Task: estimate the r2SCAN result for TaMoN (space group P4/nmm).
Answer: resistivity from phonons at 300 K (in the basal plane) 8.997 μΩ cm, resistivity from phonons at 300 K (along c) 68.14 μΩ cm, electron-phonon coupling constant λ 0.419 and electrons' mean free path at 300 K 15.33 nm

Q: What does TM give for Ca<sub>4</sub>Sc<sub>6</sub>O<sub>13</sub> (space group I-43m) (remark: doubtful)?
A: The hole mass (harmonic mean over directions) is 5.669 m_e.

Q: What does PBEsol give for cesium hexafluorohafnate (space group Fm-3m)?
A: The formation energy is -3.5 eV/atom.

Q: What does GW (G₀W₀@HSE06) give for Na<sub>3</sub>Hg<sub>2</sub>In<sub>3</sub>Te<sub>8</sub> (space group P-4) (at 1.5 GPa)?
A: The theoretical smallest direct gap is 1.671 eV.

Q: What does HSE06 give for NaAgCdSnS<sub>4</sub> (space group I-4) (remark: doubtful: it includes the strain energy of another functional's geometry)?
A: The formation energy is -0.7 eV/atom.

Q: What does PBEsol give for RbLi2H3 (space group I4/mmm)?
A: The mean electronic relative permittivity is 3.542, the long-wavelength refractive index (mean over directions) is 1.882 and the birefringence (extraordinary less ordinary index) is -0.049.

Task: estimate the HSE06 result for Sr<sub>2</sub>MgTeO<sub>6</sub> (space group C2/m).
Answer: theoretical band gap 4.7 eV

Q: What does PBEsol give for Sr<sub>3</sub>Ti<sub>2</sub>ZrO<sub>9</sub> (space group P-3m1)?
A: The volume is 13 Å³/atom.

Task: estimate the PBEsol result for GeZr<sub>2</sub>C<sub>3</sub> (space group P3m1).
Answer: elastic constant C13 103.6 GPa, elastic constant C33 283.4 GPa, elastic constant C44 22.45 GPa, Poisson's ratio (Hill average) 0.365, longitudinal speed of sound in a polycrystal 6.216 km/s and transverse speed of sound in a polycrystal 2.865 km/s

Q: What does PET-OMat-S (machine-learned potential) give for NbN (space group P-62m)?
A: The volume is 12 Å³/atom.
When NbN (Fm-3m) is measured, the volume is 10.50 Å³/atom (diffraction).

Q: What does MACE-MPA-0 (machine-learned potential) give for MnCdSe<sub>2</sub> (space group R-3m) (remark: doubtful: it relaxed to a cell whose proportions differ from the given one's by over 8%)?
A: The formation energy is -0.3 eV/atom.

Task: estimate the PET-OMat-S (machine-learned potential) result for MgHfSe<sub>3</sub> (space group R-3).
Answer: shear modulus (Hill average) 25.21 GPa, Young's modulus (Hill average) 66.30 GPa, elastic constant C11 96.14 GPa, elastic constant C12 45.82 GPa, elastic constant C13 40.00 GPa and elastic constant C33 94.14 GPa

Q: What does CHGNet 0.3.0 (machine-learned potential) give for diiron silicide (space group P-3m1) (+0.75% shear strain between [0001] and [11-20])?
A: The lowest optical phonon at the zone centre (negative if imaginary) is 56.13 cm⁻¹.

Q: What does TPSS give for ordered SrMo<sub>0.5</sub>W<sub>0.5</sub>O<sub>3</sub> (space group P-1)?
A: The theoretical band gap is 0.0 eV.

Q: What does r2SCAN give for RuAsP (space group Pmn2<sub>1</sub>) (+3% biaxial strain in the (001) plane)?
A: The theoretical band gap is 0.5 eV.
Experiment gives unstrained RuAsP (phase not stated) an optical gap of 0.8 eV (298 K, approximate, sintered powder, diffuse reflectance).

Task: estimate the PBEsol result for ZnMoN<sub>2</sub> (space group P6<sub>3</sub>mc) (+3% biaxial strain in the (10-10) plane).
Answer: lowest optical phonon at the zone centre (negative if imaginary) 54.53 cm⁻¹